wurtzite AlN, +2% axial strain along [0001] at fixed cross-section / HSE03 / calculated band gap 5.19 eV; vs lab value: unstrained AlN (adamantine, P63mc): band gap = 6.2 eV (300 K)
anatase TiO2, +1% equibiaxial strain in (001) / r2SCAN meta-GGA / volume 11.5 Å³/atom; vs lab value: unstrained TiO2 (I41/amd): volume = 11.35 Å³/atom (298 K, diffraction)
ScCr6Ge6 (space group P6/mmm) / DFT (PBE) / volume 14.1 Å³/atom
LaYRu4Sb4 (space group C2/m), +1.5% uniaxial strain along [001] / r2SCAN meta-GGA / density of states within about 0.2 eV of the Fermi level 0.412 states/eV per atom
GaBN2 (space group R3m), at a pressure of 10 GPa / HSE06@PBE / calculated smallest direct gap 5.024 eV
InPO4 (space group P3121), applied [1-100]–[11-20] shear of +4.5% / HSE06@PBE / calculated band gap 4.97 eV; vs lab value: unstrained InPO4 (Cmcm): band gap = 3.8 eV
Mo2STe3 (space group P3m1), -1% biaxial strain in the (0001) plane / rev-vdW-DF2 (remark: doubtful) / mean electron mass 0.53 m_e
MoNbTi2O8 (space group C2/m), -1% equibiaxial strain in (010) / DFT (PBEsol) / lattice constant a 9.348 Å / lattice constant b 5.912 Å / lattice constant c 4.676 Å / density 5.304 g/cm³ / mean distance to the nearest neighbour 1.964 Å / shortest distance from O to its first shell of neighbours 1.955 Å